Formula & Symmetry & Case & Functional & Remark & Result & experiment \\
\hline
Ba2ZrHfO6 & P4/mmm & - & r2SCAN0 & - & calculated band gap 5.98 eV & - \\
PbFCl-type bismuthyl bromide & - & (001) biaxial strain, ε$_{∥}$ = +2.4%, ε$_{⊥}$ = 0 & PBE+D3(BJ) & - & mean distance to the nearest neighbour 2.653 Å; shortest distance from Br to its first shell of neighbours 3.233 Å; longest distance from Br to its first shell of neighbours 4.121 Å & - \\
CoAs & Pnma & - & DFT (PBEsol) & - & volume 12.9 Å³ per atom & volume = 13.52 Å³/atom (diffraction) \\
SnTiS2Se2 & P2/m & on the lattice of SnHfS2Se2 & PBE+D3(BJ) & - & mean distance to the nearest neighbour 2.528 Å; mean distance from the Ti site to its 6 nearest neighbours 2.553 Å & - \\
K2NiF4 & I4/mmm & - & DFT (LDA) & - & largest spin moment on one atom 1.510 μB & ordered moment = 2 μB (K2NiF4 type, for Ni) \\
magnesium cadmium zinc oxide Mg$_{2}$CdZnO$_{4}$ & P3m1, trigonal & pressure: 1.5 GPa & DFT (PBEsol) & - & calculated smallest direct gap 0.988 eV & - \\
In4P3As & Pmm2 & - & DFT (LDA) & - & mean electron effective mass 0.03 electron masses & - \\
EuNiPdAl9 & P-6m2 & - & SevenNet-l3i5 (machine-learned potential) & - & bulk modulus 84 GPa & - \\
2H-copper(I) aluminate & - & - & GW (G0W0 from PBEsol) & - & calculated smallest direct gap 3.511 eV & - \\
cesium sodium vanadium oxide Cs$_{2}$NaVO$_{4}$ & P2$_{1}$/m, monoclinic & - & PBE+U & - & formation energy -2.31 eV per atom & - \\
zinc sulfide ZnS$_{3}$ & P$\bar{4}$m2, tetragonal & - & DFT (r2SCAN) & doubtful: it includes the strain energy of another functional's geometry & formation energy -0.06 eV per atom & - \\
indium gallium aluminum arsenide InGaAlAs$_{3}$ & P3m1, trigonal & - & DFT (PBEsol) & without LO-TO splitting & highest zone-center phonon frequency 358 cm⁻¹ & - \\
brookite (titania) & - & under biaxial strain of +1.6% in the (010) plane & DFT (PBEsol) & - & hole mass (harmonic mean over directions) 1.534 m_e; energy relative to the unstrained cell 4.304 meV/atom; mean in-plane stress, positive in tension 4.268 GPa & unstrained TiO2 (anatase, I41/amd): hole mass = 0.8 m_e (298 K) \\
tantalum niobium nitride Ta$_{4}$Nb$_{2}$N$_{3}$ & Cm, monoclinic & under biaxial strain of +1% in the (001) plane & DFT (PBEsol) & - & volume 13.3 Å³ per atom & - \\
Si$_{3}$CGe$_{2}$ & Imm2, orthorhombic & under biaxial strain of +1.5% in the (001) plane & PBE+SOC & - & density of states within about 0.2 eV of the Fermi level 0.074 states/eV per atom & - \\
hafnium zirconium oxide Hf$_{3}$ZrO$_{8}$ & P$\bar{4}$m2, tetragonal & - & DFT (LDA) & doubtful & hole mass (harmonic mean over directions) 1.154 m_e & - \\
hafnium nitride Hf$_{4}$N$_{3}$ & I4/mmm, tetragonal & uniaxial strain ε = +1.5% along [001] & DFT (PBEsol) & - & calculated band gap 0.00 eV & - \\
4H-tin(IV) sulfide & - & - & PBE+D3(BJ) & - & lowest optical phonon at the zone centre (negative if imaginary) 29.68 cm⁻¹; mean electronic relative permittivity 7.888; long-wavelength refractive index (mean over directions) 2.808 & SnS2 (CdI2 type, P-3m1): refractive index = 2.72 (single crystal, at 2100 nm, in the basal plane, 300 K, reflectivity); SnS2 (P-3m1): electronic permittivity = 7.6 (in the basal plane, infrared reflectivity) \\
NiAs-type SnCu & - & uniaxial strain ε = -1.5% along [0001] & DFT (LDA) & - & density of states within about 0.2 eV of the Fermi level 0.309 states/eV per atom; mean Fermi velocity 12.08 10⁵ m/s; uniaxial stress, positive in tension -2.397 GPa & - \\
Mo2SSe3 & - & sheet, +1.6% biaxial strain in its plane & Stillinger-Weber (force field) & - & energy relative to the unstrained cell 6.218 meV/atom; mean in-plane stress, positive in tension 1.945 N/m & - \\
rock-salt nickel monoxide & - & - & PET-MAD-S 1.6 (machine-learned potential) & - & shear modulus (Hill average) 48.94 GPa; Young's modulus (Hill average) 136.9 GPa; elastic constant C11 284.7 GPa; elastic constant C12 195.6 GPa; elastic constant C44 52.10 GPa; Poisson's ratio (Hill average) 0.399 & shear modulus = 90.8 GPa (at 298 K, from the elastic constants), Young's modulus = 231.9 GPa (single crystal, 298 K), C11 = 271 GPa (298 K, ultrasonic), C12 = 125 GPa (298 K, ultrasonic), C44 = 105 GPa (298 K, ultrasonic), Poisson's ratio = 0.28 (single crystal, 298 K) \\
Zr$_{2}$NTe & P4/mmm, tetragonal & - & SevenNet-0 (machine-learned potential) & - & formation energy -0.33 eV per atom & - \\
HfTiSnSiO$_{8}$ & I$\bar{4}$m2, tetragonal & - & DFT (r2SCAN) & - & volume 11.4 Å³ per atom & - \\
SnSi7C8 & P3m1 & -1.2% biaxial strain in the (0001) plane & DFT (r2SCAN) & - & strain normal to the (0001) plane 0.251 % & - \\